| Compound | Space group | Case | Theory | Remark | Result | expt. |
|---|---|---|---|---|---|---|
| BaFe₂Se₃ | Pmc2₁, orthorhombic | - | DFT (r2SCAN) | - | largest site-resolved magnetic moment 3.20 Bohr magnetons; net magnetization 0.00 T; energy of the lowest non-ferromagnetic order relative to the ferromagnetic state -174 meV per magnetic atom | BaFe2Se3 (Pnma): ordered moment 2.75 μB (for Fe, 5 K, neutron powder diffraction) |
| Li₂Ge₂TeSe₂ | R-3m, rhombohedral | - | r2SCAN+rVV10 | - | minimum optical phonon frequency at q = 0 -70 cm⁻¹; top of the phonon spectrum at Γ with the LO–TO correction applied 365 cm⁻¹ | - |
| ScSbTe₃ | C2/c, monoclinic | - | r2SCAN+rVV10 | - | density ρ 5.53 g cm⁻³; formation energy ΔEcp relative to the most competing phases 22 meV per atom; crystal binding energy relative to isolated atoms 3.67 eV per atom | - |
| wurtzite GaP | - | - | hybrid DFT (HSE06) | - | calculated minimum vertical gap between the valence and conduction bands 2.12 eV; calculated band-gap energy (incl. SOC) 2.09 eV; density ρ 4.09 g cm⁻³; formation energy ΔEcp relative to the most competing phases 10 meV per atom | GaP (P63mc): band gap 2.19 eV (nanostructure, film, 10 K, photoluminescence excitation); GaP (zincblende, F-43m): density 4138 kg/m³ (298 K) |
| Mg₂RuO₄ | Fd-3m, cubic | temperature: 300 | Boltzmann equation in r2SCAN | - | average κL (r2SCAN, 300 K) 9.8 W/(m K); worst-direction phonon thermal conductivity kph at 300 K (Boltzmann transport, r2SCAN) 9.84 W/(m K); ratio of maximum to minimum directional lattice thermal conductivity at 300 K from the Boltzmann transport equation with the r2SCAN functional 1.00; mean ratio of phonon line width to phonon frequency at 300 K (DFT-BTE, r2SCAN) 2.44 %; relative coherence contribution to the lattice thermal conductivity at 300 K (BTE, r2SCAN) 10.86 % | - |
| K₂FeV₂O₇ | P-42₁m, tetragonal | - | r2SCAN+U | - | calculated energy gap 1.72 eV | - |
| CaSc₂Hf₃Pt₄Sn₃Bi₂Te | P-4m2, tetragonal | - | DFT (r2SCAN) | - | magnetic moment 0.00 Bohr magnetons per atom | - |
| Cu₄TiSe₄ | R3m, rhombohedral | - | hybrid DFT (HSE06) | - | average volume per atom 20.7 Å^3/atom | - |
| Na₂LiMnF₅ | Ima2, orthorhombic | - | r2SCAN+U | - | shear elastic modulus 21 GPa; E-modulus 55 GPa | - |
| CaHf(BO₃)₂ | R-3, rhombohedral | - | r2SCAN, quasi-harmonic to first order | - | thermal expansion coefficient along the c axis at 300 K calculated with r2SCAN 13.3 ppm/K | - |
| Bi₄Te | P-3m1, trigonal | - | DFT (PBEsol) | - | B0 40 GPa | - |
| Ta₂N | P4₂/mnm, tetragonal | (110) slab | DFT (r2SCAN) | perhaps lowered by a distortion | surface formation energy 2.74 J m-2 | - |
| ZrNb₅ | P-3m1, trigonal | compare: elements | DFT-LDA | - | calculated LDA band gap 0.00 eV | - |
| Y₃CCl₃ | I4₁32, cubic | - | r2SCAN, for the best-conducting or the mean polarisation | above a zero of ε1 at 1.50 eV that is too damped to count | lowest plasmon energy ħω_p (highest-conductivity or averaged polarization) 12.11 eV | - |
| Sc3Zr2N5 | I4/mmm | - | r2SCAN+rVV10 | - | minimum plasma energy over polarizations 5.07 eV; principal plasma energy ratio ħω_p,mid/ħω_p,max 1; fraction of incident solar radiation absorbed by a flat surface 35 %; daylight transmittance at a film thickness of 10 nm 93 %; −ε1/ε2 at 633 nm 2.84; 633 nm reflectivity 75 % | - |
| pyrite-type SnO2 | Pa-3 | temperature: 300, mass of: O, mass: 4.0 | Boltzmann equation in the hybrid HSE06, with O's mass set to 4 | - | ⟨κl⟩ (300 K, BTE, HSE06, one element assigned a different mass) 39.14 W/(m K); maximum directional κ_lat at T = 300 K from the phonon BTE with HSE06 force constants and an artificial mass for one element 39.14 W/(m K); smallest eigenvalue of κ_lat (HSE06, phonon BTE, T = 300 K, one element's mass altered) 39.14 W/(m K); lattice thermal conductivity anisotropy ratio κ_max/κ_min at 300 K (BTE, HSE06, one element's mass changed) 1.00; average isotopically pure lattice thermal conductivity at 300 K (BTE, HSE06, atomic mass of one element changed) 43.45 W/(m K); phonon ⟨Γ/ω⟩ at 300 K (HSE06, BTE, modified mass for one element) 0.63 % | - |